Computed values

[HSE06 hybrid DFT] Cs3In2I7 (C2/m): calculated bandgap = 2.36 eV
[r²SCANh] tetragonal Ag2CuPS4 (I-4): calculated bandgap = 2.24 eV
[r²SCAN+rVV10] tetragonal BeCu2GeS4 (I-42m): calculated bandgap = 0.70 eV
[r²SCAN+rVV10] h-yttrium indium oxide: calculated bandgap = 2.61 eV [experiment: band gap = 3.8 eV (powder, diffuse reflectance edge)]
[HSE06 hybrid DFT] TaNbO5 (Pnma): calculated bandgap = 3.98 eV
[HSEsol] MgZnSe2 (Pmn21): calculated bandgap = 2.87 eV
[r2SCAN meta-GGA] orthorhombic TaTi2Tl (Cmcm): calculated bandgap = 0.00 eV
[r2SCAN meta-GGA] tetragonal Ag3SnTe4 (I-42m): calculated bandgap = 0.00 eV
[HSE06 hybrid DFT] CrTeCl (P3m1): calculated bandgap = 0.82 eV
[HSE06 hybrid DFT] Ca2Nb2O7 (Fd-3m): calculated bandgap = 2.93 eV [experiment: Ca2Nb2O7 (phase not stated): band gap = 4.3 eV (powder)]
[G0W0 with spin-orbit coupling] K3TeF7 (P4/mbm): calculated bandgap = 6.83 eV
[r2SCAN meta-GGA] monoclinic CCl5Gd4 (C2/m): calculated bandgap = 0.00 eV
[r2SCAN meta-GGA] cubic CdCuSb (F-43m): calculated bandgap = 0.00 eV
[r2SCAN meta-GGA] orthorhombic ordered In0.5Al0.5N (Pna2_1): calculated bandgap = 2.07 eV [experiment: In0.5Al0.5N (alloy, wurtzite, P63mc): optical gap = 2.56 eV (film, sputtered on sapphire, degenerate n-type 10^20-10^21 cm-3, Burstein-Moss shifted)]
[r²SCAN+rVV10] tetragonal GaHg2LiS4 (I-42m): calculated bandgap = 1.38 eV
[HSE06 hybrid DFT] LaSeF (P63/mmc): calculated bandgap = 2.63 eV [experiment: band gap = 2.81 eV (powder, diffuse reflectance)]
[HSE06 hybrid DFT] hexagonal O9Sb2Si3 (P6_3/m): calculated bandgap = 5.67 eV
[HSE06+D3] orthorhombic CdCsErTe3 (Cmcm) (remark: 4f levels left out): calculated bandgap = 2.06 eV
[HSE06 hybrid DFT] Y3SbO7 (Cmcm): calculated bandgap = 4.86 eV
[r²SCANh] Zn2Si2SbAs3 (C2): calculated bandgap = 1.49 eV
[G0W0 with spin-orbit coupling] chalcopyrite In0.5Ga0.5P: calculated bandgap = 1.99 eV [experiment: In0.5Ga0.5P (alloy, F-43m): band gap = 1.9 eV (295 K)]
[B3LYP] triclinic Bi8Lu7O32Ru (P1): calculated bandgap = 0.00 eV
[DD-r²SCANH with spin-orbit coupling] Mg3CdTe4 (P-4m2): calculated bandgap = 3.14 eV [experiment: Mg3CdTe4 (alloy, F-43m): band gap = 2.8 eV (film)]
[r²SCAN+rVV10] monoclinic AgAuI4 (C2/c): calculated bandgap = 0.19 eV
[HSE06 hybrid DFT] InTa3O9 (C2/c): calculated bandgap = 5.72 eV
[HSE06 hybrid DFT] orthorhombic HfO5Y2 (Pnma): calculated bandgap = 5.32 eV
[HSE06+D3] orthorhombic CuInSTe (I2_12_12_1): calculated bandgap = 1.01 eV
[HSE06 hybrid DFT] tetragonal GeO3Ti (I4/m): calculated bandgap = 3.07 eV
[G0W0 with spin-orbit coupling] trigonal In2S6Zn3 (P3m1): calculated bandgap = 1.02 eV [experiment: band gap = 2.8 eV (optical absorption)]
[r²SCAN+rVV10] tetragonal As4Se8Si (P-4): calculated bandgap = 1.31 eV
[r2SCAN meta-GGA] orthorhombic MnRhSi (Pnma): calculated bandgap = 0.00 eV
[r²SCAN+rVV10] tetragonal Al2GeN4Zn (I-42m): calculated bandgap = 3.37 eV